Simulation summary

With r²SCAN+U, we obtain for tetragonal CoGaCrO₄ (P4₁22) (temp. 300 K) a single-grain lattice thermal conductivity κl (a axis, 100 nm grain) of 9.3 W m-1 K-1, a lattice thermal conductivity κL of an individual 100 nm crystallite along the b axis of 9.3 W m-1 K-1 and a κL ∥ c (within one 100 nm grain) of 10 W m-1 K-1.

With r²SCAN+rVV10, we obtain for tetragonal CdAs₂ (I4₁22) an average on-site IFC (Cd) of 73 N/m and an average on-site IFC (As) of 149 N/m.

With r²SCAN, we obtain for SrAu2F8 (I422) an electron Fröhlich coupling constant of 6.93 and an effective LO phonon energy ħω_LO of 34 meV.

Calculations on weberite Sr₂Sb₂O₇ (temp. 300 K) with r²SCAN yield a 50% thermal conductivity accumulation frequency at 100 nm grain size of 85 cm⁻¹ and a 90% thermal conductivity accumulation frequency at 100 nm grain size of 315 cm⁻¹.

With r²SCAN+SOC, we obtain for hole-type charge carriers in triclinic In₂SiS₃ (P1̄) a S (600 K, doping 1e+18 cm⁻³) of 644 uV/K, a S (600 K, doping 1e+19 cm⁻³) of 447 uV/K, a S (600 K, doping 1e+20 cm⁻³) of 254 uV/K and a S (600 K, doping 1e+21 cm⁻³) of 89 uV/K.

With r²SCAN, we obtain for monoclinic Ge₂Ta₂O₈(SO₄) (Cc) an εs of 9.7.

Calculations on ZnBeTe2 (Pmn21) with r²SCAN+rVV10 yield an rms atomic displacement of zinc per Cartesian direction at 298 K of 0.112 Å, an rms atomic displacement of beryllium per Cartesian direction at 298 K of 0.107 Å and an rms atomic displacement of tellurium per Cartesian direction at 298 K of 0.092 Å.

Calculations on holes in LaMgGa (P-62m) with r²SCAN+SOC (remark: The undoped crystal's own electrons and holes change the coefficient by 10 μV/K or more up to 10²⁰ per cm³ at 300 K, up to 10²¹ at 600 K and up to 10²¹ at 900 K, and the second set's often at heavier doping and lower temperature too. Those values, of which some even have their sign reversed, hang on the overlap, and on giving electrons and holes the same relaxation time. r2SCAN can close a real gap. HSE06 gives these bands no gap) yield a S (900 K, doping 1e+18 cm⁻³) of -9 uV/K, a S (900 K, doping 1e+19 cm⁻³) of -9 uV/K, a S (900 K, doping 1e+20 cm⁻³) of -1 uV/K and a S (900 K, doping 1e+21 cm⁻³) of 54 uV/K.

With r²SCAN, we obtain for AlAs (P42/mnm) (remark: without LO-TO splitting) a highest-frequency Γ mode without LO–TO splitting of 378 cm⁻¹. Experiment gives AlAs (zinc blende, F-43m) a highest zone-centre phonon of 363 cm⁻¹ (Raman).

Calculations on CaAl2Te4 (P4/nbm) with r²SCAN+rVV10 yield a vibrational free energy F_vib at T = 50 K of 27 meV/atom, a vibrational free energy F_vib at T = 100 K of 21 meV/atom, a vibrational free energy F_vib at T = 200 K of -3 meV/atom, a vibrational free energy F_vib at T = 298 K of -39 meV/atom, a vibrational free energy F_vib at T = 600 K of -190 meV/atom and a vibrational free energy F_vib at T = 1000 K of -450 meV/atom.

Calculations on MgCo3MnO8 (C2) (at 600 K) with r²SCAN+U yield a third-order force as a percentage of the second-order force for classical thermal displacements of 19, a percent of heat-carrying phonon scattering due to four-phonon processes of 14 and a percentage contribution of tunneling to thermal conductivity of 7.

With r²SCAN and r²SCAN+rVV10, we obtain for monoclinic NbOI₃ (C2) an optical permittivity ε_opt of 6.50, a phonon contribution to the static permittivity of 3.01, an index of refraction of 2.55, a Δn of 0.130, a reflectance R (hν < Eg) of 0.191 and an electronic dipole polarizability of 24.2 Å³ per formula unit.